Simulation summary

## Au3Cd2 (#12)
PBEsol results
volume: 18 Å³ per atom

## NbO4W (#65)
PET-OMAD-S (machine-learned potential) results
volume: 11 Å³ per atom

## Ge4NiPtRu2 (#6), -1% uniaxial strain parallel to [100]
PBEsol results
volume: 15 Å³ per atom

## AlGa3In2P6 (#8)
PET-OMAD-S (machine-learned potential) results
volume: 20 Å³ per atom

## CrB-type BV (#63)
r²SCAN+rVV10 results
volume: 9 Å³ per atom
measured: volume 9.16 Å³/atom (295 K, diffraction)

## GeSb2Se2Te2 (#119)
r2SCAN results
volume: 30 Å³ per atom

## Ba3HfO9Ti2 (#35)
MACE-MPA-0 (machine-learned potential) results
volume: 14 Å³ per atom

## ZrS2 (P63mc)
rev-vdW-DF2 results
volume: 23 Å³ per atom

## zinc blende GaSb
r2SCAN results
volume: 29 Å³ per atom

## CoIrSi2Tb (#129)
PBE results
volume: 16 Å³ per atom

## AgAu3O2 (R-3m), +1.5% biaxial strain in the (0001) plane
revPBE results
volume: 19 Å³ per atom

## Al3CoCu2 (#42), pressurized to 10 GPa
SCAN results
volume: 12 Å³ per atom

## rhombohedral GaLaO3, (0001)-plane biaxial strain: +1.2%
PET-OMAD-S+D3(BJ) (machine-learned potential) results
volume: 12 Å³ per atom
measured: unstrained GaLaO3 (R-3c): volume 11.91 Å³/atom (diffraction)

## W3MoSe8 (Pmm2)
PBE+D3(BJ) results
volume: 20 Å³ per atom

## HfZrTi2O8 (P2)
r2SCAN results
volume: 11 Å³ per atom

## O6Pb2ScTa (#38)
r²SCAN+rVV10 results
volume: 14 Å³ per atom